According to PET-MAD-S 1.6 (machine-learned potential), Ba1 Si1 Zn3 in I4mm, no. 107 (remark: without LO-TO splitting) has a highest-frequency Γ mode without LO–TO splitting of 235 cm⁻¹.
At the HSE06 level, Rb2KAu3Bi2 in R-3m (at 2 GPa) (remark: without LO-TO splitting) shows a highest-frequency Γ mode without LO–TO splitting of 164 cm⁻¹.
At the SevenNet-l3i5 (machine-learned potential) level, Al1 Nb1 Pt1 Ru1 in I-4m2, no. 119 (remark: without LO-TO splitting) shows a highest-frequency Γ mode without LO–TO splitting of 267 cm⁻¹.
According to PET-MAD-S 1.6 (machine-learned potential), Cu1 Ni2 Pt2 Ru3 in Fmmm, no. 69 (+1% (001) biaxial strain) (remark: without LO-TO splitting) has a highest-frequency Γ mode without LO–TO splitting of 258 cm⁻¹.
According to r2SCAN, Ga1 Li1 Te2 in I4/mcm, no. 140 (remark: without LO-TO splitting) has a highest-frequency Γ mode without LO–TO splitting of 233 cm⁻¹. Experimentally, Ga1 Li1 Te2 (I-42d) has a highest zone-centre phonon of 340 cm⁻¹ (Raman and infrared spectra).
At the r2SCAN level, Mg2 Sc1 Sn1 in P4/mmm, no. 123 (-1.2% (001) biaxial strain) (remark: without LO-TO splitting) shows a highest-frequency Γ mode without LO–TO splitting of 281 cm⁻¹.
According to CHGNet 0.3.0 (machine-learned potential), Mg1 Pb2 Se4 Sn1 in P2/m, no. 10 (remark: without LO-TO splitting) has a highest-frequency Γ mode without LO–TO splitting of 131 cm⁻¹.
According to PBEsol, Ga4Al4P3As5 in Cm (on the lattice of In4Al4P3As5) (remark: without LO-TO splitting) has a highest-frequency Γ mode without LO–TO splitting of 379 cm⁻¹.
At the HSE06 level, ordered Mg$_{0.5}$Cd$_{0.5}$S$_{0.5}$Se$_{0.5}$ in P6$_{3}$mc, no. 186 (remark: without LO-TO splitting) shows a highest-frequency Γ mode without LO–TO splitting of 345 cm⁻¹.
At the MACE-MPA-0 (machine-learned potential) level, ScHf3Ti2 in P-62m (remark: without LO-TO splitting) shows a highest-frequency Γ mode without LO–TO splitting of 181 cm⁻¹.
According to HSE06, N2 Pb1 Ti1 Zr1 in Cmcm, no. 63 (remark: without LO-TO splitting) has a highest-frequency Γ mode without LO–TO splitting of 841 cm⁻¹.
According to r2SCAN, ordered In$_{0.5}$Ga$_{0.5}$Sb$_{0.5}$As$_{0.5}$ in P4/nmm, no. 129 (remark: without LO-TO splitting) has a highest-frequency Γ mode without LO–TO splitting of 172 cm⁻¹.